Compound, Space group, Case, Theory, Volume [Å³ per atom], lab value
alpha-titanium, -, -, PW91, 17.3, volume 17.66 Å³/atom (diffraction)
rock-salt calcium sulfide, -, at p = 1 GPa, PBEsol, 22.0, CaS (Fm-3m) at ambient pressure: volume 23.03 Å³/atom (diffraction)
zinc telluride (ZnTe), -, biaxially strained by +1.5% in the (001) plane, PBEsol, 28.2, unstrained ZnTe (F-43m): volume 28.08 Å³/atom (diffraction)
rock-salt calcium telluride, "Fm-3m, #225", -, LDA, 30.2, volume 31.93 Å³/atom (diffraction)
AlRu2Nb, "Fm-3m, #225", at p = 9 GPa, r2SCAN, 14.2, AlRu2Nb (Fm-3m) at ambient pressure: volume 14.43 Å³/atom (diffraction)
TiWMoAl5, P4/mmm, -, PBEsol, 15.2, -
cubic boron arsenide, "F-43m, #216", at p = 2.5 GPa, PBE, 13.7, BAs (F-43m) at ambient pressure: volume 13.63 Å³/atom (diffraction)
2H-CuInO2, P63/mmc, at 8 GPa, LDA, 12.6, CuInO2 (R-3m) at ambient pressure: volume 13.60 Å³/atom (diffraction)